1. tetragonal AlGaCuO4 [P4_122]: HSE06 calculated smallest direct band-gap energy Eg,dir 3.84 eV
2. monoclinic CuRa2Cl6 [P2_1/c]: r2SCAN+rVV10 calculated smallest direct band-gap energy Eg,dir 1.20 eV, calculated band gap in the presence of spin-orbit coupling 1.20 eV
3. Rb3Nd2SmTe6 [C2/m]: HSE06 (remark: 4f levels left out) calculated smallest direct band-gap energy Eg,dir 2.48 eV, calculated band gap in the presence of spin-orbit coupling 1.61 eV, calculated direct gap Eg,dir with spin-orbit coupling included 2.36 eV
4. orthorhombic GaScBa2Te5 [Cmc2_1]: HSE06 calculated smallest direct band-gap energy Eg,dir 1.19 eV, calculated band gap in the presence of spin-orbit coupling 0.92 eV, calculated direct gap Eg,dir with spin-orbit coupling included 0.92 eV
5. Rb2ScNpTe4 [P2/m]: HSE06 calculated smallest direct band-gap energy Eg,dir 1.40 eV
6. RbTlIBr [P4/mmm]: HSE06 calculated smallest direct band-gap energy Eg,dir 3.20 eV, calculated band gap in the presence of spin-orbit coupling 2.79 eV, calculated direct gap Eg,dir with spin-orbit coupling included 2.79 eV
7. monoclinic BaTeO3 [P2_1/c]: HSE06 calculated smallest direct band-gap energy Eg,dir 5.08 eV, calculated band gap in the presence of spin-orbit coupling 5.06 eV, calculated direct gap Eg,dir with spin-orbit coupling included 5.06 eV; vs lab value: smallest direct gap 4.3 eV (powder, diffuse reflectance), band gap 4.2 eV (powder, diffuse reflectance)
8. monoclinic V2TiNa2S6 [C2/m]: HSE06 calculated smallest direct band-gap energy Eg,dir 1.06 eV